With r2SCAN, we obtain for SrGa4O7 in C2/c (remark: or more) a mh* along the heaviest direction of 50 m0. Calculations on KLi2FeF6 in R3 with r²SCAN+U (remark: the magnetic order is undecided) yield a magnetic moment of 0.50 μB per atom. With r²SCAN+rVV10, we obtain for Be(BF4)F in Cc a mass density of 2.51 g/cc, an energy above the convex hull of competing phases of 6 meV/atom and a cohesive energy of 5.32 eV/atom. With PBEsol with the coupling to phonons, we obtain for LaGa4 in I4/mmm a linear specific heat coefficient of 5.68 mJ/(mol K²). With HSE06, we obtain for Na2CdSe2 in Cmc21 a calculated electronic band gap of 2.21 eV. Calculations on cristobalite-type BPO4 in I-4 with r2SCAN yield an intensity of the strongest IR band in the 770–1250 cm⁻¹ region relative to the total IR intensity at all frequencies of 30 %, an integrated molar absorption coefficient of the strongest IR line from 770 to 1250 cm⁻¹ of 1793 km/mol per formula unit and a summed intensity of all IR-active modes within 770–1250 cm⁻¹ per unit volume of 77.86 km/mol per Å³. With PBEsol, Reuss's bound at 300 K, we obtain for MgTi2CN2 in P-3m1 a BR (300 K, PBEsol) of 217.3 GPa. Calculations on HfTiCl4 in Cm with r²SCAN+D4 yield an average volume per atom of 20.4 Å^3/atom. Calculations on RuZn3 in Pm-3m with r2SCAN yield an average volume per atom of 13.3 Å^3/atom. In experiments on RuZn3 (I4/mmm), the volume is 13.80 Å³/atom (293 K, diffraction). Calculations on Ho3SbO3 in C2/m with r2SCAN yield a bulk modulus of 113 GPa. Calculations on MgZnGe2Te4 in P3m1 with r²SCAN+rVV10 yield a mass density of 5.29 g/cc, an energy above the convex hull of competing phases of 81 meV/atom and a cohesive energy of 3.05 eV/atom. Calculations on RhPo3 in Pnma with r²SCAN+D4 yield a magnetic moment of 0.00 μB per atom. Calculations on BaI4 in P-1 with r²SCAN+rVV10 yield a mass density of 4.95 g/cc and a cohesive energy of 2.84 eV/atom. With LDA against the same mixture, we obtain for Ag2TeO3 in P21/c (compare: mixture) a LDA decomposition energy (compound minus competing-phase mixture) of 89 meV/atom. With rev-vdW-DF2, we obtain for IrTe3 in P-31m an average volume per atom of 27.6 Å^3/atom. With PBEsol, we obtain for Hf3InB in Pm-3m a ρ(300 K) of 45.9 uOhm cm. Calculations on LaYRu4B4 in F222 with PBEsol yield a full-QHA αV/3 at room temperature (PBEsol) of 5.1 ×10⁻⁶ K⁻¹ and a degree of compensation of positive thermal expansion by NTE modes at room temperature, calculated with PBEsol of 2 %. With isotropic Eliashberg theory in PBEsol, we obtain for BiPtTe in P3m1 an isotropic Migdal–Eliashberg critical temperature of 1.0 K. In experiments on BiPtTe (C2, Pa-3), the superconducting temperature is 1.15 K. With r²SCAN+rVV10, we obtain for KNaTe in Pnma a phonon-screened binding energy Eb of the lowest-energy exciton of 0.0877 eV, a ground-state exciton radius with lattice screening of 12.7 Å, a phonon energy ħω below which 90% of the lattice screening arises of 23 meV, a phonon-screening-induced relative reduction in Eb of the lowest exciton of 42 % and a ratio of direct exciton binding energy to highest polar phonon energy of 3.74. Calculations on SrAu4Cd2 in I4/mmm with r2SCAN yield a mass density of 12.39 g/cc, an energy above the convex hull of competing phases of -47 meV/atom, a cohesive energy of 3.03 eV/atom and a density of states at the Fermi level of 0.23 per eV per atom. Calculations on CdBeF4 in I41/a (temperature: 300) with Boltzmann equation in PET-MAD, on a structure that the potential relaxed and DFT didn't yield a relative weight of the Wigner coherence term in κ_lat at room temperature (BTE with an ML interatomic potential) of 10 %, a relative weight of the four-phonon channel in the scattering of phonons that carry heat, from MLIP-based Boltzmann transport at room temperature of 8 % and a phonon mean free path at which the normalized cumulative κL reaches 0.5 (BTE with an MLFF, T = 300 K) of 13.0 nm. Calculations on K2PdO2 in Immm with r²SCAN+rVV10 yield a DOS effective mass md* for holes of 7.55 m0, a vertical energy spacing from the valence band edge to the next band below of 1.18 eV, a minimum splitting between the top two valence bands near the VBM of 0.75 eV and an absolute VBM offset between spin channels of 0.00 eV. With HSE06, on the structure from r²SCAN+rVV10, of the electrons alone, at long wavelengths, we obtain for KReP2 in P63/mmc a HSE06 refractive index of 3.421 and a HSE06-calculated refractive-index anisotropy Δn of 1.313. With r²SCAN+rVV10, we obtain for RbCu3Cl4 in R32 a calculated min. direct gap of 1.92 eV. With self-consistent phonons (a learned potential corrected by r²SCAN, on DFT's structure as the potential relaxed it when warm), we obtain for SrBiO2I in Cmcm (temperature: 300) a static frequency of the softest supercell mode at room temperature from SCPH with an r2SCAN-corrected MLIP of 16 cm-1, a lowest static phonon frequency among unit-cell-doubling modes at room temperature from SCPH using an r²SCAN-corrected interatomic potential of 26 cm-1, a static-limit frequency of the softest q = 0 optical phonon at room temperature from SCPH with a machine-learned force field corrected to r²SCAN of 52 cm-1, a lowest optical ω_static(Γ), if polar (SCPH, 300 K, r2SCAN-corrected MLP) of 52 cm-1, a SCPH anharmonicity parameter σ at room temperature with an interatomic potential corrected to the r2SCAN level of 0.24 and a vibrational free energy at room temperature from SCPH with an r2SCAN-corrected potential of -18.1 meV/atom. With r2SCAN, we obtain for MgGa(CN2)N in P3m1 an electron density-of-states effective mass of 0.44 m0, a lightest principal electron mass of 0.26 m0, a largest principal value of the conduction-band effective mass tensor of 1.38 m0, an interband spacing to the next-higher band at the electron band edge of 2.79 eV, a DOS effective mass md* for holes of 4.20 m0 and a minimum eigenvalue of the hole effective-mass tensor of 2.33 m0. With r2SCAN, we obtain for YRuSi in P4/nmm a magnetic moment of 0.00 μB per atom. With r2SCAN, we obtain for Li2Si5O11 in C2 a magnetic moment of 0.00 μB per atom. With r²SCAN+rVV10, we obtain for MoIn5Se2 in P-3m1 a maximum directional plasma frequency ωp,max of 6.52 eV and a range of the plasma energy ħω_p over all directions (highest minus lowest) of 5.89 eV. Calculations on Na2MgSnTe4 in Pc with r²SCAN+rVV10 yield a mass density of 4.51 g/cc, an energy above the convex hull of competing phases of 29 meV/atom and a cohesive energy of 2.94 eV/atom. Calculations on La4YTh in P63/mmc with r2SCAN yield a mass density of 6.82 g/cc, an energy above the convex hull of competing phases of 26 meV/atom, a cohesive energy of 4.27 eV/atom and a density of states at the Fermi level of 1.57 per eV per atom. Calculations on LiSe in P63/mmc with r2SCAN yield a formation energy of -0.99 eV/atom.